Calculated properties

* ordered Sr$_{0.5}$Ca$_{0.5}$Te in No. 123: GGA-PBE (remark: doubtful: it includes the strain energy of another functional's geometry) energy of mixing from SrTe and CaTe in the Fm-3m structure 20.09 meV/atom
* zinc-blende SiGe in F-43m: GFN1-xTB (tight binding) volume 23.1 Å³ per atom
* rock-salt ScAs in No. 225, +2.4% biaxial strain in the (001) plane: GGA-PBEsol resistivity times mean free path, ρλ (along c) 37.92 10⁻¹⁶ Ω m², energy relative to the unstrained cell 15.41 meV/atom, mean in-plane stress, positive in tension 4.903 GPa
* ordered AlP$_{0.5}$Sb$_{0.5}$ in No. 115, +1.5% uniaxial strain along [001], other dimensions held: LAK hole mass (harmonic mean over directions) 0.262 m_e, energy relative to the unstrained cell 1.927 meV/atom, uniaxial stress, positive in tension 1.622 GPa
* zinc-blende AlP in No. 216: PET-OMAD-S (machine-learned potential) volume 20.5 Å³ per atom
* ordered Si$_{0.5}$Sn$_{0.5}$ in No. 187, -0.8% biaxial strain in the (0001) plane: r²SCAN energy relative to the unstrained cell 1.727 meV/atom, mean in-plane stress, positive in tension -1.299 GPa
* BaAg$_{2}$S$_{2}$ in No. 164: GGA-PBEsol lowest optical phonon at the zone centre (negative if imaginary) 52.42 cm⁻¹
* ordered Mg$_{0.5}$Cd$_{0.5}$Se in No. 156: LDA volume 26.4 Å³ per atom
* MgZnO2 in P-6m2, -1% biaxial strain in the (0001) plane: PET-MAD-S 1.6 (machine-learned potential) volume 11.0 Å³ per atom
* TiNi2B in Fm-3m: RPBE volume 10.9 Å³ per atom
* wurtzite ZnO in P63mc, at 8 GPa: r²SCAN volume 11.3 Å³ per atom; vs expt.: ZnO (P63mc) at ambient pressure: volume 11.90 Å³/atom (293 K, diffraction)
* gamma-TiCu in P4/nmm: GGA-PBEsol resistivity times mean free path, ρλ (in the basal plane) 9.474 10⁻¹⁶ Ω m², resistivity times mean free path, ρλ (along c) 13.85 10⁻¹⁶ Ω m²